Calculated properties

According to DFT-r2SCAN, YCoSn in Pnma has an average volume per atom of 21.1 Å³/atom. According to DFT-r2SCAN, lithium zinc vanadate in #63 has an average volume per atom of 10.7 Å³/atom. At the r2SCAN+rVV10 level, monoclinic RbSbSe$_2$ in C2/c shows an average volume per atom of 35.4 Å³/atom. According to DFT-HSE06, rhombohedral MgGa$_4$N$_4$ in R-3m has an average volume per atom of 11.6 Å³/atom. At the rev-vdW-DF2 level, triclinic LiBrO$_3$·H$_2$O in P1 shows an average volume per atom of 11.4 Å³/atom. According to r2SCAN+D4, monoclinic GeClF in P2$_1$/c has an average volume per atom of 22.4 Å³/atom. According to DFT-r2SCAN, cubic Ta$_2$NbRu in Fm-3m has an average volume per atom of 16.6 Å³/atom. At the DFT-r2SCAN level, rhombohedral Na$_3$TlF$_6$ in R3 shows an average volume per atom of 14.3 Å³/atom. According to r2SCAN+rVV10, rhombohedral KLi$_2$Cu$_3$As$_2$ in R-3m has an average volume per atom of 17.6 Å³/atom. At the r2SCAN+rVV10 level, Zr2Si2AsTe in P4mm shows an average volume per atom of 19.4 Å³/atom. Experiment gives LiRuGa2 (Fm-3m) a volume of 14.03 Å³/atom (diffraction). At the DFT-PBEsol level, cubic LiRuGa$_2$ in Fm-3m shows an average volume per atom of 13.4 Å³/atom. In experiments on SrSn (Cmcm), the volume is 34.25 Å³/atom (diffraction). At the DFT-r2SCAN level, SrSn in Cmcm shows an average volume per atom of 34.9 Å³/atom. At the DFT-r2SCAN level, ThBeAlSi2 in P3m1 shows an average volume per atom of 19.7 Å³/atom. According to r2SCAN+rVV10, hexagonal Ba$_3$CaOCl$_6$ in P6$_3$mc has an average volume per atom of 27.7 Å³/atom. According to DFT-HSE06, ScHfAsS2 in Fddd has an average volume per atom of 21.9 Å³/atom. At the DFT-r2SCAN level, monoclinic HfZrSe$_3$ in C2/m shows an average volume per atom of 22.9 Å³/atom. At the DFT-r2SCAN level, Ag<sub>7</sub>Pd<sub>2</sub>Pr in P4/mmm shows an average volume per atom of 18.1 Å³/atom. According to DFT-r2SCAN, NaLi4 in I4/mmm has an average volume per atom of 24.3 Å³/atom. According to r2SCAN+rVV10, hexagonal NaPbP in P6$_3$mc has an average volume per atom of 26.5 Å³/atom. According to r2SCAN+rVV10, tetragonal RbZn$_4$Sb$_3$ in P4/mmm has an average volume per atom of 26.4 Å³/atom. At the DFT-r2SCAN level, hexagonal PtAg in P-6m2 shows an average volume per atom of 16.1 Å³/atom. According to r2SCAN+rVV10, tetragonal BaMg$_2$PbSn in P4/nmm has an average volume per atom of 29.5 Å³/atom. When Ba3Cd2As4 (C2/m) is measured, the volume is 29.56 Å³/atom (296 K, diffraction). According to r2SCAN+rVV10, Ba3Cd2As4 in C2/m has an average volume per atom of 29.4 Å³/atom. According to DFT-r2SCAN, orthorhombic LiSn$_2$ in Cmce (nonmagnetic calculation) has an average volume per atom of 22.7 Å³/atom.